Simulation summary

According to PBEsol, Pt3Ni5Si4 (P3m1, no. 156) has a cell parameter a of 3.904 angstrom and a lattice parameter c of 11.16 angstrom.
At the rev-vdW-DF2 level, Cu3TaSeS3 (R3m, no. 160) shows a directional harmonic mean hole mass ⟨1/mh*⟩⁻¹ of 0.720 m_e.
At the PBEsol level, a bismuth dopant on a vanadium site in rutile VO2 (doped with 12.5% bismuth) shows a cell parameter a of 4.601 angstrom, a lattice parameter c of 2.925 angstrom, a mean dopant-site bond length (CN = 6) of 2.229 angstrom and a ΔV/V (per-atom volumes) of 7.017 %.
According to r2SCAN+D3(BJ)+SOC, the Sn5C4Ge (11-20) surface (R3m, no. 160) (3.7-Å-thick slab) (remark: doubtful: it includes the strain energy of another functional's geometry) has a γ_surf of 1.07 J/m^2.
According to HSE06, a two-dimensional structure of tetradymite-type Sb2SeTe2 (R-3m, no. 166) (3 ML) has a theoretical bandgap of 0.44 eV. Experiment gives bulk Sb2SeTe2 (R-3m) a band gap of 0.34 eV (296 K, optical transmission).
According to HSE06, the SnPbSTe (010) surface (Cm, no. 8) (8.8-Å-thick slab) has a theoretical bandgap of 1.47 eV.
According to r2SCAN, a hafnium dopant on a scandium site (site 2 of 2) in Sc4InN5 (Immm, no. 71) (doped with 25% hafnium) has a cell parameter a of 3.213 angstrom, a unit cell dimension b of 4.519 angstrom, a lattice parameter c of 16.12 angstrom, a mean dopant-site bond length (CN = 6) of 2.237 angstrom and a ΔV/V (per-atom volumes) of -0.102 %.
According to PBEsol, a (110)-oriented slab of HfRu (~9 Å thick, outermost Hf replaced by Al) has an electronic density of states near the Fermi level (within about 0.2 eV) of 0.575 states/eV per atom.